According to PBEsol, Fe4Mo3NbTi4 (space group No. 10) has a density of states within about 0.4 eV of the Fermi energy of 1.103 states/eV per atom.

At the vdW-DF-C09 level, LuSe5 (space group Cmcm) shows a density of states within about 0.4 eV of the Fermi energy of 0.497 states/eV per atom.

At the WC level, Ga4Sb4P5As3 (space group Pmm2) (on the lattice of Ga4Al4P5As3) shows a density of states within about 0.4 eV of the Fermi energy of 0.414 states/eV per atom.

According to optB88-vdW, AlTa2HfC4 (space group No. 1) (ordered, space group P1, 58% unlike pairs) has a density of states within about 0.4 eV of the Fermi energy of 0.186 states/eV per atom.

At the PBEsol level, Ga3Hf5 (space group No. 193) (+1.6% isotropic strain within the (0001) plane) shows a density of states within about 0.4 eV of the Fermi energy of 0.839 states/eV per atom, a strain energy per atom of 8.425 meV/atom and an average in-plane stress (tensile positive) of 4.365 GPa.

According to r²SCAN, CoNiSi2 (space group Pmn21) (+3.6% shear strain between [010] and [001]) has a density of states within about 0.4 eV of the Fermi energy of 0.384 states/eV per atom, a strain energy per atom of 7.309 meV/atom and a τ_shear of 5.566 GPa.

According to optB86b-vdW, CaMg5GaSn (space group C2/c) has a density of states within about 0.4 eV of the Fermi energy of 0.365 states/eV per atom.

At the PBEsol level, Ge5Si4C3 (space group No. 6) shows a density of states within about 0.4 eV of the Fermi energy of 0.109 states/eV per atom.

At the AM05 level, PtYSiGe (space group No. 63) shows a density of states within about 0.4 eV of the Fermi energy of 0.303 states/eV per atom.

According to OFR2, Ti2SiWC4 (space group No. 156) has a density of states within about 0.4 eV of the Fermi energy of 0.334 states/eV per atom.

According to SOGGA, Ca3Mn2N4 (space group C2/m) (spins alternating (010) planes) has a density of states within about 0.4 eV of the Fermi energy of 0.504 states/eV per atom and a maximum local spin moment of 0.787 μB.

According to PBEsol, FeSn2 (space group Fddd) (spins alternating (001) planes) has a density of states within about 0.4 eV of the Fermi energy of 0.760 states/eV per atom, a maximum local spin moment of 1.625 μB and an E − E_FM (reference started ferromagnetic) of 0.95 meV per Fe atom. In experiments on FeSn2 (I4/mcm), the ordered moment is 1.7 μB (for Fe, at 5 K).

At the r²SCAN+rVV10 level, Ge3Sc2Se3Te3 (space group No. 160) shows a density of states within about 0.4 eV of the Fermi energy of 0.203 states/eV per atom.

At the r²SCAN level, Ni4Au2CuAgPb8 (space group C2/m) (at 1 GPa) shows a density of states within about 0.4 eV of the Fermi energy of 0.532 states/eV per atom.

At the SCAN level, Ti2HfN3 (space group No. 12) (+1% isotropic strain within the (010) plane) shows a density of states within about 0.4 eV of the Fermi energy of 0.387 states/eV per atom.

According to BEEF-vdW, Sn3Zn6In2Sr4Ge5 (space group No. 42) (+1.5% isotropic strain within the (001) plane) has a density of states within about 0.4 eV of the Fermi energy of 0.239 states/eV per atom.

At the r²SCAN level, AlIn5N4As2 (space group No. 156) (fixed In5AlN4P2 cell) shows a density of states within about 0.4 eV of the Fermi energy of 0.115 states/eV per atom.

At the r²SCAN level, WNb11 (space group No. 71) (at 5 GPa) shows a density of states within about 0.4 eV of the Fermi energy of 1.244 states/eV per atom.

According to r²SCAN, CrTi2CN2 (space group No. 42) (at 8 GPa) has a density of states within about 0.4 eV of the Fermi energy of 0.262 states/eV per atom and a maximum local spin moment of 2.234 μB.

At the WC level, Cr2Cu2SbS6 (space group C2/m) (spins 120° spiral) shows a density of states within about 0.4 eV of the Fermi energy of 0.213 states/eV per atom, a maximum local spin moment of 2.754 μB and a magnetic energy difference ΔE vs. the FM-start calculation of 142.3 meV per Cr atom.

According to N12, NaCuZrTe3 (space group Cmcm) has a density of states within about 0.4 eV of the Fermi energy of 0.187 states/eV per atom.

According to vdW-DF2, Al4Rh2Mn (space group No. 123) has a density of states within about 0.4 eV of the Fermi energy of 0.486 states/eV per atom and a maximum local spin moment of 2.273 μB.

At the SOGGA level, Co2Mo (space group No. 141) (fixed TaCo2 cell) shows a density of states within about 0.4 eV of the Fermi energy of 1.288 states/eV per atom, a near-E_F spin polarization of 1.72 % and a maximum local spin moment of 0.400 μB.

At the optB86b-vdW level, Ti2WV3C6 (space group No. 164) (fixed Ta3WTi2C6 cell) shows a density of states within about 0.4 eV of the Fermi energy of 0.540 states/eV per atom.